Simulation summary

r2SCAN+SOC run on RuAl (I4₁/amd, #141) finished: volume = 13.7 Å³ per atom [experiment: RuAl (Pm-3m): volume = 13.39 Å³/atom (diffraction)]
r²SCAN run on NaCl-type MgTe finished: shear modulus (Hill average) = 34.21 GPa, Young's modulus (Hill average) = 83.75 GPa, elastic constant C11 = 95.63 GPa, elastic constant C12 = 28.01 GPa, elastic constant C44 = 34.48 GPa, highest zone-centre vibration of the computed cell = 168.2 cm⁻¹
PBEsol run on Ga2MoWO8F2 (P-4m2), +0.8% uniaxial strain along [100] finished: energy relative to the unstrained cell = 0.468 meV/atom, uniaxial stress, positive in tension = 1.431 GPa
r²SCAN run on KAlBiH (P3m1) finished: volume = 26.4 Å³ per atom